{"compound": "Cr₇Ta₆", "space_group": "R3̄m", "method": "MACE-MPA-0 (machine-learned potential)", "remark": "without LO-TO splitting", "highest Γ-point phonon frequency [cm-1]": 282}
{"compound": "Al₃Hf₄C₆", "space_group": "P6₃/mmc", "method": "MACE-MPA-0 (machine-learned potential)", "remark": "without LO-TO splitting", "highest Γ-point phonon frequency [cm-1]": 774}
{"compound": "GeSb₂SeTe₃", "system": "two-dimensional crystal, +1% biaxial strain in its plane", "method": "PET-OMAD-S (machine-learned potential)", "remark": "without LO-TO splitting", "highest Γ-point phonon frequency [cm-1]": 178}
{"compound": "rocksalt barium monoselenide", "space_group": "Fm3̄m", "system": "at 0.5 GPa", "method": "DFT (PBEsol)", "remark": "without LO-TO splitting", "highest Γ-point phonon frequency [cm-1]": 112, "measured": "BaSe (Fm-3m) at ambient pressure: highest zone-centre phonon = 100 cm⁻¹ (infrared reflection TO mode)"}